In3AlAs3Sb in R3m by PET-MAD-S 1.6 (machine-learned potential) => compression modulus 54 GPa
alpha-GaN, +2.4% [1-100] uniaxial strain by r²SCAN => total energy per atom referenced to zero strain 5.922 meV per atom, axial stress under uniaxial loading (tensile positive) 7.151 GPa
HfTiSi (hafnium titanium silicide) in P4/nmm, +2.4% [110] uniaxial strain by MACE-MPA-0 (machine-learned potential) => total energy per atom referenced to zero strain 7.387 meV per atom, axial stress under uniaxial loading (tensile positive) 5.646 GPa
Ti2VB6 (titanium vanadium boride) in P6/mmm by HSE (remark: doubtful: it includes the strain energy of another functional's geometry) => E_f -1.03 eV per atom
BaSrAgAuO4 in P-1 by SevenNet-l3i5 (machine-learned potential) => compression modulus 70 GPa
In2Al4N5P in P3m1, fixed Ga2Al4N5P cell by r²SCAN => electronic DOS in a window of about ±0.4 eV centered on the Fermi energy 0.046 states/eV per atom
Zr2RhP in Amm2 by AM05 => electronic DOS in a window of about ±0.2 eV centered on the Fermi energy 0.766 states/eV per atom, Fermi-surface average of v_F 3.291 10⁵ m/s
Cr2Ni5Pt intermetallic in I4/mmm by GGA-PBEsol => theoretical band-gap energy 0.00 eV
Rb4CdP2 in R-3m by r²SCAN => lattice constant a 5.957 Å, lattice parameter c 27.75 Å, density 3.015 g/cm³, mean nearest-neighbor separation 3.005 Å
CsCl-type ZrZn by WC => volume 17.7 A^3/atom; vs expt.: volume 18.56 Å³/atom (diffraction)
Ga2AlPSb2 in P3m1, -0.75% [1-100] uniaxial strain by r²SCAN => volume 26.0 A^3/atom
Mg2PbS3 (magnesium lead sulfide) in P-3m1, (0001) in-plane biaxial strain of +2%, no out-of-plane cell relaxation by r²SCAN => mean nearest-neighbor separation 2.719 Å, shortest S–X distance (X in the first shell) 2.662 Å, distance from sulfur to the furthest atom in its first coordination sphere 2.971 Å
MoCo intermetallic in Pmma by GGA-PBEsol => density 10.31 g/cm³, mean nearest-neighbor separation 2.563 Å, lattice constant a 4.208 Å, b-axis lattice constant 2.610 Å, lattice parameter c 4.544 Å, Co-site bond length averaged over the 12 nearest neighbours 2.598 Å
Co2RuSi2 (cobalt ruthenium silicide) in I4/mmm, under biaxial strain of +2% in the (001) plane by PET-OMat-S (machine-learned potential) => volume 12.6 A^3/atom
MgCd2ZnS4 (magnesium cadmium zinc sulfide) in P-42m by mBJ => theoretical band-gap energy 3.26 eV
AuCuInGaTe2Se2 in P1 by optB88-vdW => mixing energy relative to AuCuInGaTe4 and AuCuInGaSe4 in the I-4 structure 7.825 meV per atom